r2SCAN meta-GGA predicts that a LaY₂TaO₇(110) slab (Cmcm, No. 63) (outermost layer a half-occupied layer of O, subsurface 3 O, from the bulk band edges) has a valence band maximum below the vacuum level of 7.20 eV.
r2SCAN meta-GGA predicts that the (110) surface of CuGaSiSe4 (I-4) (ending in half a plane of SiSe2 over CuGaSe2, from the bulk band edges) has a valence band maximum below the vacuum level of 5.97 eV.
r²SCAN+rVV10 predicts that a CH₃CoNa₃O₇P₂(110) slab (P2₁/m, No. 11) (outermost layer H, subsurface NaO (out of NaHO₂) and O, from the bulk band edges) has a valence band maximum below the vacuum level of 3.63 eV.
HSE06 hybrid DFT predicts that a C₄H₁₂CaO₁₀(001) slab (P1̄, No. 2) (outermost layer O, subsurface H, from the bulk band edges) has a valence band maximum below the vacuum level of 7.82 eV.
HSE06 hybrid DFT gives a ZnIrF₆(0001) slab (R3̄, No. 148) (outermost layer 3 F, subsurface Ir, from the bulk band edges) a valence band maximum below the vacuum level of 9.59 eV.
HSE06 hybrid DFT predicts that the (011) surface of CHKN2 (P212121) (ending in H over H and N, from the bulk band edges) has a valence band maximum below the vacuum level of 5.68 eV.
As measured, SnS2 (P-3m1) has an ionisation energy of 6.54 eV. HSE06 hybrid DFT gives a 2H-SnS₂(0001) slab (P3̄m1, No. 164) (outermost layer S, subsurface Sn, from the bulk band edges) a valence band maximum below the vacuum level of 7.32 eV.
r²SCAN+rVV10 gives the (100) surface of C8H9CoNO6 (P-1) (ending in H (out of CH) over O, H, H, O, H, HN, O, CoH, C (out of CH) and HO, from the bulk band edges) a valence band maximum below the vacuum level of 4.69 eV.
r2SCAN meta-GGA gives a Sr₂SmSbO₆(010) slab (P2₁/c, No. 14) (outermost layer O, subsurface O and SrO, from the bulk band edges) (remark: 4f levels left out) a valence band maximum below the vacuum level of 6.40 eV.
As measured, ZnSnP2 (I-42d) has an ionisation energy of 5.2 eV. r2SCAN meta-GGA gives a ZnSnP₂(001) slab (P4̄m2, No. 115) (outermost layer a half-occupied layer of Zn, subsurface P, from the bulk band edges) a valence band maximum below the vacuum level of 4.83 eV.
r2SCAN meta-GGA gives a CaC2-type BaO₂(110) slab (outermost layer BaO₂, subsurface BaO₂, from the bulk band edges) a valence band maximum below the vacuum level of 3.54 eV.
r2SCAN meta-GGA predicts that a Sr₄Ti₃IrO₁₂(110) slab (P4/m, No. 83) (outermost layer 2 O, subsurface Ti₃IrO₄, from the bulk band edges) has a valence band maximum below the vacuum level of 5.26 eV.
HSE06 hybrid DFT gives the (010) surface of LiBS2O8 (Pc) (ending in half a plane of O over O, O, LiO, S, S, B, O, O, O, O, O, O, O, O, B, S, S, LiO, O, O, 2 O and O, from the bulk band edges) a valence band maximum below the vacuum level of 10.56 eV.
HSE06 hybrid DFT gives the (100) surface plane of krauskopfite (BaSi₂O₄(OH)₂·2H₂O) (outermost layer H (out of OH), subsurface a half-occupied layer of O₂H₂, H, O (out of OH) and O, from the bulk band edges) a valence band maximum below the vacuum level of 7.20 eV.
r²SCAN+rVV10 predicts that a LaSeCl(101) slab (Pnma, No. 62) (outermost layer Cl, subsurface La, from the bulk band edges) has a valence band maximum below the vacuum level of 5.72 eV.
r2SCAN meta-GGA gives a LaNiBi(111) slab (F4̄3m, No. 216) (outermost layer Bi, subsurface Ni, from the bulk band edges) a valence band maximum below the vacuum level of 4.96 eV.